Calculated properties

## Ca<sub>7</sub>Fe<sub>4</sub>Ge<sub>13</sub> (P4/m)
DFT (PBE) results
a-axis length: 10.42 angstrom
c-axis lattice parameter: 4.361 angstrom

## LiC (Immm), -0.75% biaxial strain in the (100) plane
DFT (PBE) results
a-axis length: 3.635 angstrom
unit cell dimension b: 4.793 angstrom
c-axis lattice parameter: 5.326 angstrom
density ρ: 1.357 g cm⁻³
mean nearest-neighbor separation: 1.718 angstrom
shortest Li–neighbor distance in the first coordination shell: 2.178 angstrom
measured: LiC (Immm): a = 3.656, b = 4.834, c = 5.442 Å (single crystal, powder X-ray diffraction, on the paper's own axes); unstrained LiC (orthorhombic, Immm): density = 1.31 g/cm³ (X-ray)

## HfMoCN (P-6)
DFT (r2SCAN) results
a-axis length: 5.296 angstrom
c-axis lattice parameter: 5.868 angstrom
density ρ: 10.50 g cm⁻³
mean nearest-neighbor separation: 2.097 angstrom
shortest N–neighbor distance in the first coordination shell: 2.112 angstrom
longest N bond length in the first coordination shell: 2.209 angstrom

## V<sub>2</sub>CO (R-3m), -3% biaxial strain in the (0001) plane
DFT (PBEsol) results
a-axis length: 2.837 angstrom
c-axis lattice parameter: 14.95 angstrom
density ρ: 6.207 g cm⁻³
mean nearest-neighbor separation: 2.009 angstrom
shortest O–neighbor distance in the first coordination shell: 2.172 angstrom
longest O bond length in the first coordination shell: 2.172 angstrom

## Mn2SeO4 (Fddd)
PBE+U results
a-axis length: 6.346 angstrom
unit cell dimension b: 10.47 angstrom
c-axis lattice parameter: 11.19 angstrom

## Sc<sub>2</sub>GaN<sub>3</sub> (P-3m1), -2.4% uniaxial strain along [11-20]
DFT (PBEsol) results
a-axis length: 3.131 angstrom
c-axis lattice parameter: 7.536 angstrom
density ρ: 5.326 g cm⁻³
mean nearest-neighbor separation: 2.154 angstrom
shortest N–neighbor distance in the first coordination shell: 2.113 angstrom
longest N bond length in the first coordination shell: 2.246 angstrom

## MgCr2O4 (Fd-3m)
DFT (PBEsol) results
remark: not the ground state
a-axis length: 8.330 angstrom
density ρ: 4.420 g cm⁻³
mean nearest-neighbor separation: 1.979 angstrom
shortest Mg–neighbor distance in the first coordination shell: 1.975 angstrom
longest Mg bond length in the first coordination shell: 1.975 angstrom
measured: a = 8.319 Å (cubic spinel, powder, 300 K, X-ray diffraction), density = 4.43 g/cm³ (spinel, calculated X-ray density)

## TaNbVN<sub>3</sub> (P-6), +2% biaxial strain in the (11-20) plane
DFT (PBEsol) results
a-axis length: 5.144 angstrom
c-axis lattice parameter: 2.869 angstrom
density ρ: 9.426 g cm⁻³
mean nearest-neighbor separation: 2.047 angstrom
shortest V–neighbor distance in the first coordination shell: 2.080 angstrom
longest V bond length in the first coordination shell: 2.106 angstrom